First-principles data

According to r2SCAN, RbLi6Ni2N3 (R-3m) has a volume per atom of 12 Å^3/atom.
According to r2SCAN+rVV10, ScTi3Sb4 (R-3m) has a volume per atom of 23 Å^3/atom.
According to r2SCAN, TiO2(B) (C2/m) (no spin) has a volume per atom of 12 Å^3/atom. Experimentally, TiO2 (P42/mnm) has a volume of 10.41 Å³/atom (diffraction).
At the r2SCAN level, orthorhombic Ga<sub>2</sub>Ir<sub>3</sub>Fe<sub>3</sub>Ti<sub>3</sub>Ge (Imm2) shows a volume per atom of 13 Å^3/atom.
At the r2SCAN level, rhombohedral Ni<sub>9</sub>Ge (R-3m) shows a volume per atom of 11 Å^3/atom.
According to r2SCAN+U, perovskite CrNdO<sub>3</sub> has a volume per atom of 12 Å^3/atom. In experiments on it, the volume is 11.43 Å³/atom (diffraction).
At the r2SCAN+rVV10 level, hexagonal TiFeAsSe<sub>2</sub> (P6<sub>3</sub>/mmc) shows a volume per atom of 19 Å^3/atom.
According to r2SCAN, Mn3As2 (P-3m1) has a volume per atom of 19 Å^3/atom.
According to r2SCAN+rVV10, CuNiCoSnS4 (P1) has a volume per atom of 19 Å^3/atom.
At the r2SCAN level, orthorhombic MnDySi (Pnma) shows a volume per atom of 19 Å^3/atom.
According to r2SCAN, cubic MnRe<sub>4</sub>V<sub>3</sub> (Im-3m) has a volume per atom of 14 Å^3/atom.
At the r2SCAN+U level, FeMoO4 (P2/c) shows a volume per atom of 11 Å^3/atom.